Simulation summary

DFT-PBEsol predicts that BaAg2SnSe4 (space group I-42m) has an atomic volume of 27.3 Å³/atom. Experiment gives BaAg2SnSe4 (I222) a volume of 27.81 Å³/atom (298 K, diffraction).

MACE-MPA-0 (machine-learned potential) gives FeCoSn (space group P6_3/mmc) a ΔE_f of 0.09 eV atom⁻¹.

HSE12s predicts that RbY2TlSe4 (space group P-6m2) has a calculated E_g^dir of 3.341 eV and a directionally averaged hole effective mass (harmonic mean) of 0.734 m0.

DFT (LDA) gives AgAu (space group Pmma) a calculated electronic band gap of 0.00 eV.

SevenNet-l3i5+D3(BJ) (machine-learned potential) predicts that ScLuO3 (space group R-3c) has a bulk modulus of 137 GPa.

DFT (r2SCAN) predicts that Sr2Mn3Sb2O2 (space group I4/mmm) (ferromagnetic) has a density of electronic states g(E) within roughly 0.4 eV on either side of the Fermi level of 0.359 states/eV per atom, a spin polarization near E_F of -29.65 % and a largest local spin magnetic moment μ_spin of 4.318 μ_B. When Sr2Mn3Sb2O2 (I4/mmm) is measured, the ordered moment is 3.4 μB (for Mn, 4 K, neutron powder diffraction).

DFT (r2SCAN) predicts that a sheet of CrTe2 (remark: without LO-TO splitting) has a top zone-centre optical mode of 213 cm^-1.

hybrid DFT (HSE06) gives GeSeO (space group P3_1) a calculated E_g^dir of 2.985 eV and a directionally averaged hole effective mass (harmonic mean) of 0.971 m0.

MS1 predicts that Co2AgNi2Al5 (space group Amm2) (remark: doubtful: it includes the strain energy of another functional's geometry) has a ΔE_f of -0.54 eV atom⁻¹.

DFT-PBEsol predicts that Sr2Pt3LiBi4 (space group P-4m2) has a density of electronic states g(E) within roughly 0.2 eV on either side of the Fermi level of 0.388 states/eV per atom.

PET-OMat-S (machine-learned potential) predicts that Sc3Ru2Zn4 (space group C2/m) has a bulk modulus of 94 GPa.

MACE-MPA-0 (machine-learned potential) predicts that Fe2PtCo3Ir2 (space group Pmmm) has a bulk modulus of 210 GPa.

DFT (LDA) gives L10 VRh (shear strain of +1.12% between the [110] and [001] directions) a density of electronic states g(E) within roughly 0.2 eV on either side of the Fermi level of 1.062 states/eV per atom, a mean Fermi speed of 4.548 10⁵ m/s, a strain energy per atom of 0.724 meV atom⁻¹ and a shear stress component of 1.594 GPa.

DFT-PBEsol gives InGa3AsSb3 (space group Amm2) a Debye temperature Θ_D from the average sound velocity of 244.8 K.

HISS gives C10H8Cl2F2N2Pt (space group P-1) (at 1.5 GPa) (remark: doubtful) a directionally averaged hole effective mass (harmonic mean) of 6.402 m0.

optB88-vdW gives TiPd5Si (space group P4/mmm) a calculated electronic band gap of 0.00 eV.

TM gives Ti3MnFe2 (space group P4/mmm) (remark: doubtful) a density of electronic states g(E) within roughly 0.2 eV on either side of the Fermi level of 0.529 states/eV per atom and a largest local spin magnetic moment μ_spin of 0.571 μ_B.

DFT (LDA) gives PbO (lead(II) oxide) (space group Fm-3m) a G_Hill of 41.54 GPa, an E_Hill of 110.7 GPa, a single-crystal elastic constant C11 of 201.3 GPa, a single-crystal elastic constant C12 of 64.66 GPa, a single-crystal elastic constant C44 of 29.43 GPa and a Poisson's ratio (Hill) of 0.333.

DFT (r2SCAN) predicts that Fe2Zn3Ge (space group P63/mmc) has a ΔE_f of 0.24 eV atom⁻¹.

PET-OMat-S (machine-learned potential) gives Ca3Ag2Zn2P4 (space group P-3m1) (remark: without LO-TO splitting) a top zone-centre optical mode of 288 cm^-1.

MACE-MPA-0 (machine-learned potential) gives PbLa2O4 (space group Fd-3m) a ΔE_f of -2.80 eV atom⁻¹.

DFT-PBEsol predicts that VZnCd2Pb3 (space group C2/m) (remark: not the ground state) has a frequency of the lowest Γ-point optical mode (negative values denote imaginary frequencies) of -34.06 cm^-1.

r2SCAN+D3(BJ) predicts that C16H11ClO (space group P1) (under biaxial strain of +0.5% in the (001) plane) (remark: doubtful) has an average electron effective mass of 5.73 m0.

rVV10 gives C10H16N2O8Pd (space group P1) a largest C–ligand distance in the first coordination shell of 1.504 Å.

r2SCAN+D3(BJ) predicts that CO2 (carbon dioxide) (space group P4_2/mnm) has an average electron effective mass of 0.70 m0.

r2SCAN+D3(BJ) predicts that C50H60N4S2 (space group P-1) (at 4 GPa) has a unit cell dimension a of 6.608 Å, a lattice parameter b of 7.095 Å, a unit-cell edge length c of 19.29 Å, a theoretical density of 1.490 g/cm3, a ⟨d_NN⟩ of 1.135 Å and a minimum distance from N to its nearest neighbors of 1.156 Å. As measured, C50H60N4S2 (P-1) has a = 7.207, b = 7.742, c = 21.258 Å (293 K, X-ray diffraction, on the paper's own axes).

MACE-MPA-0 (machine-learned potential) predicts that Ta4CO2N (space group P4/mmm) (remark: doubtful: it relaxed to a cell whose proportions differ from the given one's by over 8%; without LO-TO splitting) has a top zone-centre optical mode of 535 cm^-1.

r2SCAN+D3(BJ) gives BTe3O3F15 (space group P6_3/m) (+3% biaxial (0001) strain at constant perpendicular cell length) a strain energy per atom of 2.951 meV atom⁻¹ and a mean in-plane stress σ_∥ (positive = tensile) of 0.960 GPa.

MACE-MPA-0 (machine-learned potential) predicts that cubic perovskite potassium tantalate has an atomic volume of 13.1 Å³/atom. Measurements on KTaO3 (Pm-3m) find a volume of 12.69 Å³/atom (298 K, diffraction).

r2SCAN+D3(BJ) gives WNb2S3Se3 (space group P3m1) a ΔE_f of -0.89 eV atom⁻¹.

rVV10 predicts that TiW3S4Se4 (space group P3m1) has an atomic volume of 20.2 Å³/atom.

DFT (r2SCAN) predicts that Hf4ZrTi3O4 (space group Cm) (under biaxial strain of -1.6% in the (010) plane) has a largest O–ligand distance in the first coordination shell of 2.301 Å and a strain component in the direction normal to (010) of 1.061 %.